DFT results

We ran HSE06 hybrid DFT on the (100) surface of Hf4Fe (space group I4/m) (11.5 Å film) and found that its net magnetization is 0.12 μ_B/atom.

When fct PtCo is calculated with optPBE-vdW, the N(E) within ~0.4 eV of E_F is 1.188 states/eV per atom, the spin polarization P close to the Fermi level is -52.61 % and the maximum local spin moment is 1.802 Bohr magnetons. Experiment gives it an ordered moment of 1.7 μB (for Co, on a powder).

When the point defect Bi_As (6-fold site) in Zn4As2Se (space group Cmcm) (1 in 8) is calculated with r2SCAN meta-GGA, the cell parameter a is 6.709 Å, the b lattice parameter is 11.29 Å, the lattice constant c is 8.072 Å, the average nearest-neighbor distance at the 6-coordinate dopant site is 2.732 Å and the lattice volume change on a per-atom basis is 3.102 %.

When ordered RhAsTe0.5Se0.5 (space group P21) is calculated with BEEF-vdW, the calculated band-gap energy is 0.34 eV.